formula & symmetry & system & experiment & functional & remark & calculated lowest direct bandgap [eV] \\
\hline
cesium zinc antimonide (Cs$_4$ZnSb$_2$) & R-3m & - & - & B1WC & - & 1.943 \\
Mg$_2$STe & P3m1 & uniaxial strain ε = -2% along [0001] & - & vdW-DF3-opt2 & - & 1.545 \\
strontium gallium hydride (SrGaH$_5$) & P2$_1$ & - & - & DD-RSH-CAM & - & 5.179 \\
2H-gallium antimonide & - & - & GaSb (P63mc): band gap = 0.84 eV (nanostructure, monochromated valence EELS onset) & HSE & - & 0.774 \\
tetradymite Bi$_2$Te$_2$S & - & - & band gap = 0.22 eV (polycrystal, from the Seebeck coefficient against temperature) & DD-r2SCANH & - & 0.762 \\
TiIrBi intermetallic & F-43m & - & - & r²SCAN & - & 0.911 \\
TaPO5 & P4/nmm & - & - & vdW-DF2 & - & 4.262 \\
In$_5$P$_4$As & Imm2 & - & - & HSE & - & 1.161 \\
Ba$_2$SeTe & P4/mmm & - & - & HSE & - & 2.505 \\
CaCu2SiS4 & I-42m & - & - & GGA-PBEsol & - & 1.905 \\
Bi2S3 & R-3c & - & Bi2S3 (Pnma): smallest direct gap = 1.7 eV (electrodeposited film) & LC-ωPBE & - & 6.000 \\
Hg3ZnTe4 & Amm2 & at 4 GPa & - & r²SCAN & doubtful & 0.151 \\
Rb2NaRhF6 & Fm-3m & keeping the K2NaRhF6 lattice & - & HSE06@PBE & - & 4.443 \\
indium gallium aluminum arsenide (In$_3$GaAl$_2$As$_6$) & Pmm2 & - & - & HSE & - & 1.242 \\
BaZrN2 & P4/nmm & - & smallest direct gap = 1.99 eV (298 K, diffuse reflectance) & HSE & - & 2.073 \\
potassium hexafluorophosphate & R-3 & - & - & HSE & - & 10.06 \\
zinc nitride (ZnN$_6$) & C2 & uniaxial strain ε = +2% along [100] & - & HSE & - & 4.963 \\
zinc silicon nitride & R-3m & uniaxial strain ε = -0.5% along [11-20] & - & DSH & - & 4.709 \\
yttrium scandium indium nitride (YSc$_2$In$_2$N$_5$) & I4/mmm & - & - & RS-DDH & - & 1.461 \\
Sn$_2$HfGeN$_4$ & Cm & uniaxial strain ε = +3% along [010] & - & rev-vdW-DF2 & - & 1.731 \\
lanthanum iridium hydride (LaIrH$_6$) & R-3m & +1.2% biaxial strain parallel to (11-20) & - & vdW-DF-cx & - & 2.834 \\
SbGaSSe$_2$ & R3m & - & - & B3PW91 & - & 1.707 \\
GaAlB2N4 & R3m & -0.5% biaxial strain in the (0001) plane & - & HSE & - & 5.019 \\
indium gallium aluminum nitride (In$_2$GaAl$_2$N$_5$) & R3m & uniaxial strain ∥ [1-100]: +2%, transverse dimensions constant & - & GGA-PBEsol & - & 0.725 \\